| crystal | space group | system | measured | method | remark | result |
|---|---|---|---|---|---|---|
| PbAs2O6 | P-31m | - | density = 6.42 g/cm³ (288 K) | r²SCAN+rVV10 | - | density ρ 6.64 g/cc; ΔE vs. competing phases -75 meV/atom; cohesive energy 4.38 eV per atom |
| ordered ZnTe0.75Se0.25 | P-43m | interstitial aluminum (Al_i) | - | a hydrogen-like model (on r²SCAN+rVV10's band mass) | a hydrogen-like estimate | donor level below the CBM 0.02 eV |
| FeCu3Al4 | P4/mmm | - | - | r2SCAN | - | bulk modulus B 136 GPa |
| Dy4S3Br | P6_3/mmc | - | - | r2SCAN | - | crystal elongation from the Wulff construction 1; flatness of the minimum-surface-energy crystal shape 6.77; area fraction of the dominant facet family in the Wulff shape 78 %; weighted surface energy of the Wulff shape 0.26 J/m²; E_form (5 nm NP) -1.904 eV per atom; proportion of the equilibrium crystal habit covered by {0001} faces 77.5 % |
| Fe2Ir | Cmcm | - | - | r2SCAN | - | lowest antisite pair formation energy 0.19 eV |
| KBaVO4 | Pnma | - | volume = 16.99 Å³/atom (diffraction) | r2SCAN | - | atomic volume 17.0 Å^3/atom |
| CsNaTiO3 | Cmcm | - | - | DD-r²SCANH with spin-orbit coupling | - | computed energy band gap 6.64 eV |
| Ga7Te10 | R32 | interstitial magnesium (Mg_i) | - | the study of a defect in DD-RSH-CAM (with r²SCAN+rVV10's lattice and size correction) | - | DD-RSH-CAM donor transition level below the conduction band minimum 0.93 eV; deepest defect level from the nearest band edge (DD-RSH-CAM) 0.82 eV |
| wurtzite-stannite Cu2CdGeS4 | Pmn21 | - | band gap = 2.05 eV (orthorhombic wurtzite-like, quoted from earlier experiment) | r2SCAN | - | computed smallest direct gap 0.81 eV |
| Pb4TiO6 | Cc | - | - | r2SCAN | - | bulk modulus B 33 GPa |
| SiSeS | P2_1/c | - | - | r²SCAN+rVV10 | - | shallow-donor binding energy in the hydrogenic effective-mass approximation 269.3 meV; effective Bohr radius of a hydrogenic donor 4.4 Å; total (electronic + ionic) dielectric constant ε0 for screening of a point charge 6.1 |
| Sc3Pt7Si4(001) surface | C2/m | - | - | r2SCAN | - | surface energy per unit area 1.55 J/m² |
| Ge13Sb13Te32 | P1 | - | - | r²SCAN+rVV10 | - | density ρ 6.09 g/cc; ΔE vs. competing phases 66 meV/atom; cohesive energy 2.96 eV per atom; density of states at the Fermi level 0.16 per eV per atom |
| MgCN3H3 | P63/m | - | - | HSE06 | - | computed smallest direct gap 5.94 eV; density ρ 2.13 g/cc; ΔE vs. competing phases 13 meV/atom |
| manganese dihydrogen diphosphate | C2/c | - | - | r²SCAN+U | - | density ρ 2.96 g/cc; ΔE vs. competing phases -16 meV/atom |
| orthorhombic zinc tin nitride | Pna2_1 | - | - | r²SCANh | - | E_form -0.09 eV per atom |
| Sc15IrW16N48 | P1 | - | - | HSE06 | - | computed energy band gap 1.81 eV |
| Ti2Ni3Zn | P63/mmc | (11-22) surface | - | r2SCAN | - | surface energy per unit area 2.11 J/m² |
| Nb2MnFe3 | P6_3/mmc | - | - | r2SCAN | - | density ρ 8.22 g/cc; ΔE vs. competing phases 36 meV/atom; cohesive energy 5.05 eV per atom; density of states at the Fermi level 0.76 per eV per atom |
| CaMgPb | Pnma | - | - | r²SCAN+rVV10 | - | density ρ 5.49 g/cc; ΔE vs. competing phases -85 meV/atom; cohesive energy 2.95 eV per atom; density of states at the Fermi level 0.05 per eV per atom |
| HfSe2S | P21/m | (001) surface | - | r2SCAN | - | surface energy per unit area 0.05 J/m² |
| YInSe3 | I4_1/amd | - | - | HSE06 | - | magnetic moment 0.00 μ_B/atom |
| gallium fluoride | C2/m | - | GaF3 (R-3c): formation enthalpy = -1174.9 kJ/mol, or -3.0442 eV/atom (298 K) | r2SCAN | - | E_form -2.82 eV per atom |
| Ti3MoIr2 | P-3m1 | - | - | r2SCAN | - | bulk modulus B 233 GPa |
| Sc2HfSe4 | Cmmm | - | - | PBEsol | - | computed energy band gap 0.00 eV |
| orthorhombic manganese germanium nitride | - | - | density = 5.388 g/cm³ (MgGeN2 type, orthorhombic, calculated from unit cell) | r²SCANh | - | computed smallest direct gap 2.99 eV; density ρ 5.45 g/cc; ΔE vs. competing phases -117 meV/atom |
| NbPdGe(111) surface | Pnma | - | - | r²SCAN+rVV10 | - | surface energy per unit area 2.16 J/m² |
| Ti2Ta3W | P-1 | - | - | r2SCAN | - | magnetic moment 0.00 μ_B/atom |
| NbWB | Cmcm | - | - | r2SCAN | - | bulk modulus B 292 GPa |
| CsMo3S3 | P6_3/m | - | - | r2SCAN | - | atomic volume 24.3 Å^3/atom |
| CaBi4O9 | P2/c | - | - | r2SCAN | - | computed energy band gap 1.42 eV |
| La2IrO6 | P2_12_12_1 | - | - | r2SCAN | - | modulus of elasticity in shear 44 GPa; Young's modulus of elasticity 118 GPa |